DFT results

Ti2CBi2 in R-3m / r2SCAN meta-GGA / cell volume per atom 20.6 Å3/atom
AcAuZn in P6_3/mmc / r2SCAN meta-GGA / cell volume per atom 25.4 Å3/atom
Co5Ir3P4 in P-42m / DFT (PBE) / cell volume per atom 12.7 Å3/atom
TiNbSe4 in Cm / r²SCAN+rVV10 / cell volume per atom 22.3 Å3/atom
TiReP in P-62m / r2SCAN meta-GGA / cell volume per atom 13.8 Å3/atom
La4NiC in Cmcm / r2SCAN meta-GGA / cell volume per atom 27.8 Å3/atom
CuAlSnTe4 in I-4 / r²SCAN+rVV10 / cell volume per atom 31.0 Å3/atom
Hg2PCl2 in C2/m / r²SCAN+rVV10 / cell volume per atom 23.6 Å3/atom
ordered Ge0.25Si0.75O2 in P3_221 / r2SCAN meta-GGA / cell volume per atom 12.8 Å3/atom
Fe2SiP in P2_1 / r2SCAN meta-GGA / cell volume per atom 10.7 Å3/atom
InSI in P21/c / r²SCAN+rVV10 / cell volume per atom 31.9 Å3/atom
Li2Pt in P6/mmm / r2SCAN meta-GGA / cell volume per atom 13.3 Å3/atom; vs lab value: volume 13.46 Å³/atom (diffraction)
Ni7Cd2B7 in Cmcm / r2SCAN meta-GGA / cell volume per atom 9.5 Å3/atom
Hg3Te2IBr in C2/m / r²SCAN+rVV10 / cell volume per atom 33.1 Å3/atom; vs lab value: Hg3Te2IBr (C2): volume 33.27 Å³/atom (diffraction)
MgGa2Se4 in P-42m / HSE06+D3 / cell volume per atom 24.2 Å3/atom
BaSrPtAg in Pmmn / DFT (PBE) / cell volume per atom 31.7 Å3/atom